{"compound": "tetragonal HfSiO4", "space_group": "I41md, #109", "method": "MACE-MPA-0 (machine-learned potential)", "cell volume per atom [Å³ per atom]": 10.3, "measured": "HfSiO4 (I41/amd): volume = 10.73 Å³/atom (diffraction)"}
{"compound": "4H-SiC", "space_group": "P63mc", "method": "RPBE+D3", "calculated Eg [eV]": 2.24, "measured": "band gap = 3.26 eV (4H polytype)"}
{"compound": "monoclinic In3Al5P8", "space_group": "Cm, #8", "method": "HSE06+D3(BJ)", "calculated widest band gap in the vicinity of the Fermi level [eV]": 2.164, "calculated E_gap (HOMO-LUMO) [eV]": 2.164}
{"compound": "trigonal CdTe", "space_group": "P3m1, #156", "system": "arsenic dopant on a tellurium site (As_Te), site fraction 1/18", "method": "MACE-MPA-0 (machine-learned potential)", "ΔE_sub [eV]": 0.87}
{"compound": "RbPb2AsBr2", "space_group": "P-6m2", "system": "(11-20) surface, 6.4 Å film", "method": "HSEsol", "VBM depth below vacuum [eV]": 4.88}
{"compound": "Al6P2As3Sb", "space_group": "Cm", "method": "SCAN", "calculated Eg [eV]": 1.75}
{"compound": "(111)-oriented CaF2-type NiSi2 surface", "system": "12.6-Å-thick slab", "method": "r2SCAN meta-GGA", "WF [eV]": 4.70, "measured": "NiSi2 (Fm-3m): work function = 5.03 eV"}
{"compound": "Ti3CN2", "space_group": "Immm", "method": "GFN1-xTB (tight binding)", "cell volume per atom [Å³ per atom]": 9.4}
{"compound": "Ni3In2Bi2", "space_group": "C2/m", "system": "(001) surface, 5.1 Å film", "method": "r2SCAN meta-GGA", "⟨dNN⟩ [Å]": 2.547, "vertical distance between the film's topmost and bottommost nuclei [Å]": 3.179, "shortest interatomic distance d_min [Å]": 2.462}
{"compound": "hcp Ru", "space_group": "P63/mmc", "system": "(10-10) surface, 9.4 Å film", "method": "DFT (PBE)", "surface formation energy [J m⁻²]": 2.98}
{"compound": "2H-TaS2", "space_group": "P63/mmc, #194", "system": "2D slab, number of layers: 3", "method": "PBE+D3(BJ)", "cleavage energy Ecl [J m⁻²]": 0.59}
{"compound": "orthorhombic Al2InN3", "space_group": "Cmc21, #36", "system": "neutral aluminum-on-indium antisite defect (Al_In), 48 atoms per supercell", "method": "HSE06 hybrid DFT", "calculated widest band gap in the vicinity of the Fermi level [eV]": 3.393, "calculated E_gap (HOMO-LUMO) [eV]": 3.393}
{"compound": "monoclinic CrCl3", "system": "2D slab, number of layers: 2", "method": "SCAN", "magnetic moment per atom [μB per atom]": 0.75}
{"compound": "triclinic YScO3", "space_group": "P-1, #2", "system": "neutral missing yttrium atom (v_Y), 30 atoms per supercell", "method": "HSE03", "calculated widest band gap in the vicinity of the Fermi level [eV]": 3.201, "calculated E_gap (HOMO-LUMO) [eV]": 1.327, "total spin magnetic moment of the cell [μB]": 1, "highest spin moment of any atom [μB]": 0.446, "measured": "YScO3 (amorphous): band gap = 6.0 eV (film)"}
{"compound": "trigonal Sc2VN3", "space_group": "P-3m1, #164", "method": "DFT-LDA", "cell volume per atom [Å³ per atom]": 9.8}
{"compound": "PbSnI6", "space_group": "R3", "system": "sheet, 2 layers", "method": "r2SCAN+D3(BJ)", "⟨dNN⟩ [Å]": 2.930, "height difference Δz between the highest and lowest atoms [Å]": 10.18, "average interlayer spacing [Å]": 6.729}